Formula; Space group; Method; Remark; Result; observed
half-Heusler LiZnP; -; DFT-r2SCAN; -; B_0 70 GPa; -
K2NaInBi2; Pmc21; r²SCAN+rVV10; -; "crystal density 5.20 g/cm3; energy relative to the most stable decomposition products 12 meV/atom; cohesive energy E_c 2.29 eV atom⁻¹; D(E_F) 0.02 per eV per atom"; -
tetragonal Zr2AgIn; I4/mmm; DFT-r2SCAN; -; formation energy per atom -0.2 eV atom⁻¹; -
Mg2Ni3GeO8; R3m; DFT-r2SCAN; the magnetic order is undecided; magnetization M 0.3 μB/atom; -
orthorhombic MnRuSi; Pnma; DFT-r2SCAN; -; "maximum on-site magnetic moment 3.78 Bohr magnetons; saturation magnetic polarisation J_s 0.00 T; magnitude of the spin polarisation P at the Fermi energy 0.0 %; min(E_non-FM) − E_FM -99 meV per magnetic atom"; -
tetragonal SrCuTeF; P4/nmm; DFT-HSE06; -; calculated minimum direct band gap 2.54 eV; -
monoclinic K2NaCoCl6; C2/m; DFT-HSE06; -; calculated minimum direct band gap 3.56 eV; -
LiAuCl2; I222; DFT-HSE06; -; calculated bandgap energy 3.5 eV; -
Ca2Fe2O5; Ima2; DFT-PBEsol; -; volume 12 Å^3/atom; Ca2Fe2O5 (Pnma): volume = 12.40 Å³/atom (diffraction)
trigonal MgMn5Te8; P-3m1; r²SCAN+rVV10; the magnetic order is undecided; "maximum on-site magnetic moment 4.40 Bohr magnetons; saturation magnetic polarisation J_s 0.15 T; min(E_non-FM) − E_FM -94 meV per magnetic atom"; -
orthorhombic RbCdAuSe2; Cmme; r²SCAN+rVV10; -; "crystal density 6.43 g/cm3; energy relative to the most stable decomposition products -2 meV/atom; cohesive energy E_c 3.07 eV atom⁻¹"; -
cubic CsAu3TiS4; P-43m; r²SCAN+rVV10; -; magnetization M 0.0 μB/atom; -